Relaxed structures from a DFT study of 2H-WS2 (P63/mmc) with Sn on 4.17% of the W sites (7.7×10²⁰ cm⁻³); bulk layered crystal, periodic array of neutral dopants, at the undoped r2SCAN+rVV10 lattice

They can include metastable forms, forms that only their symmetry keeps from distorting, and reference structures, such as a clean host or a free molecule. Many lattices were held, and may come from another functional.

A doped cell (48 S, 1 Sn and 23 W atoms), relaxed in r2SCAN+rVV10 on the undoped crystal's lattice:
72
Lattice="0 -10.9829 0 -9.5115 -5.4914 0 0 0 -12.4942" pbc="T T T"
S -7.92 -15.514 -10.954
S -6.294 -12.844 -10.953
S -7.794 -10.145 -10.958
S -4.707 -10.096 -10.953
S -1.581 -10.023 -10.953
S -3.207 -7.352 -10.953
S -9.507 -7.18 -10.958
S -1.707 -4.654 -10.957
S -4.794 -4.605 -10.954
S -9.506 -12.794 -10.933
S -6.356 -7.339 -10.934
S -3.144 -1.847 -10.933
W -9.506 -14.622 -9.373
W -7.861 -11.975 -9.373
W -4.728 -11.916 -9.373
W -1.612 -11.814 -9.373
Sn -9.505 -9.158 -9.373
W -6.243 -9.173 -9.373
W -3.165 -9.157 -9.373
W -1.64 -6.484 -9.372
W -4.774 -6.425 -9.373
W -7.888 -6.323 -9.374
W -6.336 -3.666 -9.373
W -3.259 -3.682 -9.373
S -7.92 -15.515 -7.792
S -9.506 -12.794 -7.812
S -6.294 -12.843 -7.792
S -7.794 -10.145 -7.788
S -4.707 -10.096 -7.792
S -1.581 -10.023 -7.792
S -3.207 -7.352 -7.792
S -6.357 -7.339 -7.812
S -9.506 -7.181 -7.789
S -1.707 -4.653 -7.789
S -4.794 -4.605 -7.792
S -3.144 -1.848 -7.813
S -7.926 -11.898 -4.692
S -4.756 -11.898 -4.692
S -6.34 -9.152 -4.692
S -3.17 -9.152 -4.691
S 0 -9.152 -4.692
S -7.926 -6.406 -4.692
S -4.756 -6.407 -4.692
S -1.586 -6.407 -4.692
S -6.341 -3.661 -4.691
S -3.171 -3.661 -4.692
S 0 -3.661 -4.693
S -1.586 -0.915 -4.692
W -6.341 -12.813 -3.126
W -7.926 -10.068 -3.126
W -4.756 -10.068 -3.126
W -1.585 -10.067 -3.126
W -6.341 -7.322 -3.126
W -3.171 -7.322 -3.126
W 0 -7.322 -3.126
W -7.926 -4.576 -3.126
W -4.756 -4.576 -3.126
W -1.586 -4.576 -3.126
W -3.17 -1.83 -3.126
W 0 -1.83 -3.126
S -7.926 -11.898 -1.56
S -4.756 -11.898 -1.56
S -6.341 -9.152 -1.56
S -3.171 -9.152 -1.561
S 0 -9.152 -1.56
S -7.926 -6.406 -1.56
S -4.756 -6.407 -1.56
S -1.586 -6.407 -1.56
S -6.341 -3.661 -1.561
S -3.171 -3.661 -1.56
S 0 -3.661 -1.559
S -1.586 -0.915 -1.56
